MgGeN2 in P3m1, -0.75% biaxial strain in the (0001) plane by LDA => theoretical bandgap 0.4 eV; vs observed: MgGeN2 (Pna21): band gap = 4.28 eV (film, optical transmittance)
HgBr2, sheet by HSE06@PBE => theoretical bandgap 3.3 eV
monoclinic ordered PdSe₁.₅S₀.₅ in Pc, no. 7, under 1 GPa pressure by LDA => theoretical bandgap 0.0 eV
hexagonal Cl2 I1 K3 in P-6m2, no. 187 by HSE06@PBE => theoretical bandgap 4.3 eV
anatase HfO₂, +0.5% equibiaxial strain in (001) by GW (G0W0 from PBEsol) => theoretical bandgap 6.4 eV; vs observed: unstrained HfO2 (phase not stated): band gap = 5.68 eV
tetragonal ordered Ge₀.₅Si₀.₅O₂ in I-4, no. 82 by HSE06@PBE => theoretical bandgap 6.5 eV
demicheleite-(Cl) (BiSCl), (001) in-plane biaxial strain of +1%, no out-of-plane cell relaxation by PBE+D3(BJ) => theoretical bandgap 1.8 eV; vs observed: unstrained BiSCl (Pnma): band gap = 1.89 eV (experimental value quoted from Springer Materials)
monoclinic Cu2 S3 Sn1 in Cc, no. 9, +2.4% equibiaxial strain in (001) by r2SCAN => theoretical bandgap 0.0 eV
HfZr2TiO8 in P-42m, at 2.5 GPa by r2SCAN0 => theoretical bandgap 6.2 eV
orthorhombic K1 Nb1 O3 in Amm2, no. 38, +2% equibiaxial strain in (100) by GW (G0W0 from LDA) => theoretical bandgap 3.8 eV
cubic CsPbI₃ by rSCAN => theoretical bandgap 1.6 eV
cubic Rh2 Ti1 Zn1 in Fm-3m, no. 225 by r2SCAN+SOC => theoretical bandgap 0.0 eV
tetragonal Bi1 Cs1 O6 Zr2 in P4/mmm, no. 123 by PBEsol => theoretical bandgap 1.9 eV
C in Fd-3m by WC => theoretical bandgap 4.1 eV; vs observed: band gap = 5.45 eV (diamond, 298 K)
Ca1 H2 O2, sheet by PBEsol (remark: doubtful) => theoretical bandgap 4.4 eV
orthorhombic ordered Si₀.₂₅Ge₀.₇₅O₂ in Immm, no. 71, -2% equibiaxial strain in (001) by PBE => theoretical bandgap 2.4 eV